DFT results

[PBE+D3] MgZn₃O₄ (Pm, No. 6), +3% shear strain between [100] and [001]: hole mass (harmonic mean over directions) = 0.638 m_e
[GGA-PBEsol] μ-Ta₇Fe₆, -0.8% biaxial strain in the (0001) plane: volume = 14.0 Å³ per atom
[GGA-PBEsol] NbPtNi (Imm2, No. 44), on the lattice of VPtNi: density of states within about 0.2 eV of the Fermi level = 0.592 states/eV per atom, mean Fermi velocity = 5.184 10⁵ m/s
[GGA-PBE] Ti₃Pb₃S₂O₂ (C2, No. 5): volume = 20.2 Å³ per atom
[GGA-PBEsol] Mn₃Fe₄Co (C2/m, No. 12): density of states within about 0.2 eV of the Fermi level = 0.978 states/eV per atom, spin polarisation near the Fermi level = 46.45 %, largest spin moment on one atom = 2.377 μB
[r²SCAN] TiTa₂NbCo₈ (R3m, No. 160): net magnetic moment = 0.96 μB per atom
[LDA+U] HfSiN₂O (P2₁, No. 4): theoretical smallest direct gap = 3.725 eV
[MACE-MPA-0 (machine-learned potential)] ScBa₂NbO₆ (P4/mmm, No. 123), +0.8% biaxial strain in the (001) plane: energy relative to the unstrained cell = 1.737 meV/atom, mean in-plane stress, positive in tension = 2.352 GPa
[PET-MAD-S 1.6 (machine-learned potential)] KLaTiNbO6 (F-43m), +1.6% uniaxial strain along [111], other dimensions held: energy relative to the unstrained cell = 1.947 meV/atom, uniaxial stress, positive in tension = 3.308 GPa
[PW91] AgCu₅AlSn (R3m, No. 160): density of states within about 0.2 eV of the Fermi level = 0.251 states/eV per atom
[RPBE] FePtNi₂ (P3m1, No. 156): volume = 13.0 Å³ per atom
[DFT-LDA] BaSrOTe (P4/mmm, No. 123) (remark: doubtful): hole mass (harmonic mean over directions) = 0.828 m_e
[PW91] Ta₂Mo₄Co₇ (R3m, No. 160): theoretical band gap = 0.00 eV
[rev-vdW-DF2] GeSb₂Se₄ (R3̄m, No. 166): volume = 25.2 Å³ per atom
[GGA-PBE] SiWO₅ (Pm, No. 6), +0.5% biaxial strain in the (001) plane (remark: doubtful): hole mass (harmonic mean over directions) = 3.664 m_e
[GGA-PBE] 8H-zinc sulphide, -1.5% biaxial strain in the (10-10) plane: volume = 19.8 Å³ per atom [experiment: unstrained ZnS (8-layer polytype, P63mc): volume 19.71 Å³/atom (diffraction)]